Simulation summary

At the LDA level, the (100) surface of AgAl4 (C2/m) (12.3 Å film) (remark: doubtful: it includes the strain energy of another functional's geometry) shows a surface energy of 1.22 J/m2.
According to LDA, monoclinic W<sub>4</sub>Co<sub>4</sub>B<sub>2</sub>AsP (Pm) (remark: doubtful: it includes the strain energy of another functional's geometry) has an energy of mixing from W2Co2BP and W2Co2BAs in the Pmn21 structure of 2.317 meV/atom.
At the SevenNet-l3i5 (machine-learned potential) level, the (010) surface of BaSrCuO3 (Imm2) (6.0 Å film) shows a surface energy of 0.82 J/m2.
According to HSE06, a nanosheet of trigonal In<sub>2</sub>SeS (P-3m1) (2 layers) has an ionization energy of 6.32 eV.
At the RPBE level, Bi replacing Te (site 2 of 2) in rhombohedral Ge<sub>2</sub>TeSe (R3m) (1 in 8) shows a calculated gap between filled and empty levels of 0.000 eV.
At the LDA level, tetragonal YInN<sub>2</sub>(001) (I4<sub>1</sub>/amd) (11.6 Å film) shows an ionization energy of 4.10 eV.
According to PBEsol, tetragonal Li<sub>4</sub>SO (P4/mmm) (remark: doubtful: the cell and its end members may not have kept one structure) has an energy of mixing from Li2O and Li2S in the Fm-3m structure of 123.6 meV/atom.
According to optB88-vdW, trigonal Hf<sub>3</sub>S<sub>3</sub>Te<sub>2</sub>Se (P31m) (remark: doubtful: it includes the strain energy of another functional's geometry) has an energy of mixing from HfSSe and HfSTe in the P3m1 structure of 1.736 meV/atom.
According to SevenNet-0 (machine-learned potential), a neutral vacancy on the O sublattice (next to 1 Ru and 2 Ti) in tetragonal TiRuO<sub>4</sub> (P-42<sub>1</sub>m) (24-atom cell, from the pure elements) has a formation energy of 2.63 eV.
According to MACE-MPA-0 (machine-learned potential), neutral interstitial N in orthorhombic Ti<sub>2</sub>CN (Pmm2) (32-atom cell, from the pure elements) has a formation energy of 0.24 eV.
According to PBEsol, monoclinic HfGe<sub>2</sub>Si<sub>3</sub>N<sub>8</sub> (Cm) has a mean electron effective mass of 0.31 m_e.
At the PET-OMat-S (machine-learned potential) level, monoclinic Cd<sub>6</sub>Te<sub>5</sub>Se (Cm) shows a formation energy of -0.48 eV/atom.
According to PBEsol, cinnabar-type CdTe(10-10) (P3<sub>2</sub>21) (13.3 Å film) has an electron affinity of 3.32 eV. In the lab, CdTe (zinc blende, F-43m) shows an electron affinity of 4.28 eV (300 K).
According to PBEsol+D3(BJ), trigonal Ga<sub>2</sub>NAs(11-20) (P3m1) (7.1 Å film) has an electron affinity of 4.30 eV.
At the PBE level, the (11-20) surface of WC-type NbN (P-6m2) (11.8 Å film) shows a mean distance to the nearest neighbour of 2.178 Å, a distance between the film's outermost nuclei of 10.17 Å and a shortest distance between two atoms of 2.059 Å.
At the PBE level, the (010) surface of cotunnite (PbCl2) (Pnma) (4.5 Å film) shows an ionization energy of 7.13 eV.
According to MACE-MPA-0+D3(BJ) (machine-learned potential), HfSiO4 (Ima2) has a formation energy of -3.10 eV/atom. When HfSiO4 (I41/amd) is measured, the formation enthalpy is -2050 kJ/mol (powder, 298 K, drop solution calorimetry).
According to r2SCAN, monoclinic Al<sub>5</sub>InGa<sub>2</sub>P<sub>2</sub>As<sub>6</sub> (Pm) (remark: doubtful) has a mean electron effective mass of 0.35 m_e.
According to r2SCAN, monoclinic MgCdZnO<sub>3</sub> (Cm) has a hole mass (harmonic mean over directions) of 0.806 m_e.
At the PBEsol level, monoclinic In<sub>4</sub>AlP<sub>4</sub>Sb(010) (Cm) (4.2 Å film) shows an ionization energy of 5.34 eV.
At the SevenNet-0 (machine-learned potential) level, monoclinic In<sub>3</sub>Ga<sub>2</sub>AlSb<sub>6</sub> (Pm) shows a formation energy of -0.13 eV/atom.
According to vdW-DF-C09, a neutral N vacancy (next to 3 Nb and 3 V) in Nb2VN3 (P-6m2) (24-atom cell) has a density of states within about 0.4 eV of the Fermi level of 0.401 states/eV per atom, a spin polarisation near the Fermi level of 5.10 %, a net spin moment of the cell of 0.477 μB and a largest spin moment on one atom of 0.137 μB.
At the PBE level, NaFeAs (P4/nmm) (remark: doubtful) shows a lattice constant a of 3.926 Å, a lattice constant c of 6.894 Å, a density of 4.806 g/cm³, a mean distance to the nearest neighbour of 2.558 Å and a shortest distance between two atoms of 2.342 Å. Measurements on it find a = 3.945, c = 6.997 Å (tetragonal, above structural transition at 52 K).
At the PBEsol level, Zn2SeTe (Pmn21) shows a lowest optical phonon at the zone centre (negative if imaginary) of 42.35 cm⁻¹.
According to r2SCAN+D3(BJ), In substituting for Ge in MgGePb2N4 (I-4) (1 in 4) (remark: doubtful: it includes the strain energy of another functional's geometry) has a substitution energy of 0.72 eV.
At the r2SCAN level, tetragonal SrAl<sub>4</sub> (I4/mmm) shows a lattice constant a of 4.442 Å and a lattice constant c of 11.23 Å. In the lab, it shows a = 4.46 Å (BaAl4 type (D1_3), X-ray diffraction).
According to PBE+D3(BJ), neutral interstitial P in monoclinic GaAl<sub>2</sub>PAs<sub>2</sub> (Pm) (24-atom cell) (remark: doubtful: the moment doesn't fit the electron count, so bands are partly filled on this k-mesh) has a calculated widest gap near the Fermi level of 0.462 eV and a calculated gap between filled and empty levels of 0.000 eV.
At the PBE+D3(BJ) level, Te replacing S (site 1 of 2) in trigonal Ga<sub>2</sub>SeS (P3m1) (1 in 8) shows a substitution energy of 0.95 eV.
At the PBEsol level, orthorhombic HfO<sub>2</sub>(001) (Pbca) (15.1 Å film) shows an electron affinity of 3.92 eV. Experimentally, HfO2 (phase not stated) has an electron affinity of 2.5 eV.
At the PBE level, rhombohedral Ta<sub>2</sub>BP(11-20) (R-3m) (10.0 Å film) (remark: doubtful: it includes the strain energy of another functional's geometry) shows a surface energy of 2.41 J/m2.
At the PBEsol level, monoclinic MgZnGe<sub>2</sub>Te<sub>6</sub> (Pm) shows a volume of 28.1 Å³/atom.
According to PBE, trigonal NiPd(10-10) (P-3m1) (7.0 Å film) has a surface energy of 1.36 J/m2.